DFT-PBEsol predicts that cubic LaCoO3 (space group Pm-3m) (at 2.5 GPa) has a volume of 11 Å³ per atom. In the lab, LaCoO3 (Pm-3m) at ambient pressure shows a volume of 11.15 Å³/atom (diffraction).
DFT-r2SCAN gives Cs2SnPCl (space group P-6m2, hexagonal) a volume of 42 Å³ per atom.
r2SCAN+rVV10 predicts that WSnS4 (space group Pmma, orthorhombic) (-0.5% uniaxial strain along [010]) (remark: doubtful: it relaxed to a cell whose proportions differ from the given one's by over 8%) has a volume of 21 Å³ per atom.
DFT-PBE gives CaF2 (space group Pnnm) a volume of 17 Å³ per atom. Experiment gives CaF2 (Fm-3m) a volume of 13.59 Å³/atom (diffraction).
rev-vdW-DF2 gives Cu2PbSnS5 (space group P3m1) (at 0.5 GPa) a volume of 19 Å³ per atom.
PBE+D3(BJ) predicts that β-Ga2O3 has a volume of 11 Å³ per atom. In the lab, Ga2O3 (C2/m) shows a volume of 10.44 Å³/atom (273 K, diffraction).
SevenNet-l3i5 (machine-learned potential) gives InAlPSb (space group R3m, rhombohedral) a volume of 29 Å³ per atom.
GFN1-xTB (tight binding) gives W7Mo (space group P-4m2, tetragonal) (-2% uniaxial strain along [110]) a volume of 18 Å³ per atom.
DFT-PBEsol predicts that CoNiSi2 (space group Pmc21, orthorhombic) has a volume of 12 Å³ per atom.
MACE-MPA-0 (machine-learned potential) gives W2Mo3N5 (space group P-6m2, hexagonal) (+0.8% uniaxial strain along [0001]) a volume of 10 Å³ per atom.
DFT-PBEsol gives InGa4P3As2 (space group R3m) (-1% biaxial strain in the (10-10) plane) a volume of 22 Å³ per atom.
rVV10 gives GeMo3C3Sn (space group P3m1) a volume of 17 Å³ per atom.
DFT-PBE gives HfMn6Si6 (space group P6/mmm, hexagonal) a volume of 13 Å³ per atom.
SevenNet-0 (machine-learned potential) predicts that Ca2FeNbO6 (space group P4/mmm) has a volume of 13 Å³ per atom.
DFT-PBE predicts that InTe (space group Fm-3m) (at 4 GPa) has a volume of 29 Å³ per atom. When InTe (Fm-3m) at ambient pressure is measured, the volume is 29.22 Å³/atom (diffraction).
non-SCC DFTB (tight binding) gives β-Si3N4 (started as P63/m) a volume of 10 Å³ per atom. Measurements on it find a volume of 10.39 Å³/atom (150 K, diffraction).